First-principles data

C6H2B2Cl2Se4 (P-1) by HSE06+D3(BJ) => computed band gap 3.89 eV
C₁₈H₈O₄ (P2₁/c) by revTPSS => computed band gap 2.68 eV
Ba2PbO2S2 (P21/m), on the lattice of Ba2GeO2S2 by HSE06 => computed band gap 2.03 eV
K2Se5 (C2/m) by B1WC => computed band gap 1.55 eV
Li3TaO4 (Pmn21), at 2.5 GPa by GLLB-SC => computed band gap 6.60 eV; vs experimental value: Li3TaO4 (alloy, Fm-3m) at ambient pressure: band gap = 4.65 eV
SmAgAuGa₂ intermetallic (P4/nmm) by PBEsol+SOC => computed band gap 0.00 eV
Hf4ZrS8Te2 (C2/m) by SCAN+rVV10 (remark: doubtful: the gap is so narrow that the bands may be crossed or inverted) => computed band gap 0.05 eV
cyclohexasulfur (sulfur), external pressure of 0.5 GPa by evGW0@r2SCAN => computed band gap 4.08 eV; vs experimental value: S (native sulfur, Fddd) at ambient pressure: band gap = 2.6 eV (approximate)
rubidium chromium fluoride (RbCrF₃) (C2/m) by MS-B86bl => computed band gap 1.25 eV
TlAlPo₂ (I4/mcm), (001)-plane biaxial strain: +4.5% by HSEsol => computed band gap 0.37 eV
TiCo6Ge6 (P6/mmm) by TPSS => computed band gap 0.00 eV
Cr₂Ni₃Ir₃ intermetallic (Fmmm) by PBEsol+DMFT => computed band gap 0.00 eV
thallium silver platinum fluoride (TlAgPtF₆) (P312) by HSE06 => computed band gap 3.51 eV
MgZnO2 (Pm) by HSE06 => computed band gap 3.57 eV; vs experimental value: Mg0.5Zn0.5O (alloy): band gap = 4.5 eV (film)
TaW2Al (Fm-3m) by HSE06 => computed band gap 0.00 eV
Ga₂B₆N₅P₃ (P3m1) by PBEsol => computed band gap 0.20 eV
LaLi₂Au₃ intermetallic (P4/mmm) by HSE06 => computed band gap 0.00 eV
Sc5AsSe4 (Immm) by HSE06 => computed band gap 0.00 eV
ordered In₀.₈Ga₀.₂N (I4̄), (001)-plane biaxial strain: -1.2% by HSE12 => computed band gap 1.26 eV; vs experimental value: In0.8Ga0.2N (alloy, P63mc): band gap = 0.98 eV (film, 10 K, photoluminescence)
Ru₃AgCu₂ intermetallic (P3m1) by mBEEF => computed band gap 0.00 eV
barium tin bromide (Ba₄SnBr₁₀) (I4/m) by M06-SX => computed band gap 4.73 eV
sodium strontium cobalt hydride (NaSrCoH₆) (F4̄3m) by SCAN => computed band gap 2.82 eV
C₅H₈Se₃ (C2/c) by r2SCAN+D3(BJ) => computed band gap 1.90 eV
Ge₂Bi₂Te₅ (P1), P1 atomic arrangement with 44% mixed pairs by PBE0 => computed band gap 1.40 eV
AlGaS₂Se (Cmc2₁), (010)-plane biaxial strain: -0.8% by PBEsol+D3(BJ) => computed band gap 2.30 eV
thallium indium chloride (TlInCl₆) (C2), (001)-plane biaxial strain: -1.2% by M05 => computed band gap 4.94 eV
lead magnesium selenide (Pb₃MgSe₄) (R3̄m), +1.5% uniaxial strain parallel to [11̄00] by r2SCANh => computed band gap 0.99 eV
K₂Ge₂Se₅ (P2₁/c) by vdW-DF-C09 => computed band gap 1.51 eV
calcium iron niobium oxide (Ca₃FeNb₂O₉) (P3̄m1), external pressure of 3 GPa by r²SCAN => computed band gap 0.00 eV
C₃H₁₀Cl₂N₂O₄ (P1̄) by LDA => computed band gap 5.30 eV
HfZrLiCuSn₄ (Pmm2) by PBEsol => computed band gap 0.00 eV
ordered Hf₀.₅Zr₀.₅IrCoIn (P4̄m2), (001) biaxial strain, ε_∥ = -2.4%, ε_⊥ = 0 by HSE06 => computed band gap 0.00 eV